Calculated properties

CuBS2 in R3c by r2SCAN -> net spin moment 0.00 μB/atom
magnesium orthovanadate (Mg3V2O8) in R-3m by HSE06 -> formation energy -2.66 eV atom⁻¹
NaBa3Pd3Si20 in Pm-3n by r2SCAN -> formation energy -0.27 eV atom⁻¹
mercury sulfide (HgS) in C2/c by r²SCAN+rVV10 -> ρ_calc 7.94 g/cm³, energy relative to the most stable decomposition products 28 meV atom⁻¹, cohesive energy 2.12 eV atom⁻¹; vs observed: HgS (cinnabar, P3121): density 8.05 g/cm³ (single crystal); HgS (phase not stated): cohesive energy 95 kcal/mol
lead titanate (PbTiO3) in Cmcm by HSE06 (remark: without LO-TO splitting) -> highest-frequency Γ mode without LO–TO splitting 831 cm⁻¹; vs observed: PbTiO3 (tetragonal perovskite, P4mm): highest zone-centre phonon 626.8 cm⁻¹ (ceramic, 300 K, unpolarised Raman)
LaIr3B2 in P6/mmm by revTPSS -> net spin moment 0.00 μB/atom
MnTi2GeO6 in R3 by r²SCAN+U (remark: without scattering by spins) -> κL along a at room temperature (BTE, r2SCAN+U) 2.46 W/(m K), r2SCAN+U phonon thermal conductivity in the b direction at room temperature from the Boltzmann transport equation 2.46 W/(m K), phonon thermal conductivity in the c direction at room temperature from the BTE with r2SCAN+U force constants 0.96 W/(m K), lattice thermal conductivity along the most conductive direction at room temperature (BTE, r2SCAN+U) 2.46 W/(m K), directionally averaged isotopically pure lattice thermal conductivity κ_lat at room temperature from the Boltzmann transport equation with r²SCAN+U 1.96 W/(m K)
NiZn2 in Cmcm by r2SCAN -> shear modulus μ 55 GPa, modulus of elasticity 146 GPa
SbAs7Cl20 in P1 by HSE06 -> calculated lowest direct bandgap 2.24 eV
FeGeO3F in Amm2 by r²SCAN+U -> volume per atom 10.3 Å^3/atom
nitrosonium hexafluorophosphate ((NO)(PF6)) in R3m by the Bethe-Salpeter equation for an X-ray absorption spectrum (on r²SCAN's bands) -> σ_abs at the first O K-edge XAS peak (BSE) 10.58 Mb
K3TmO3 in C2/m by HSE06 (remark: 4f levels left out) -> calculated lowest direct bandgap 3.65 eV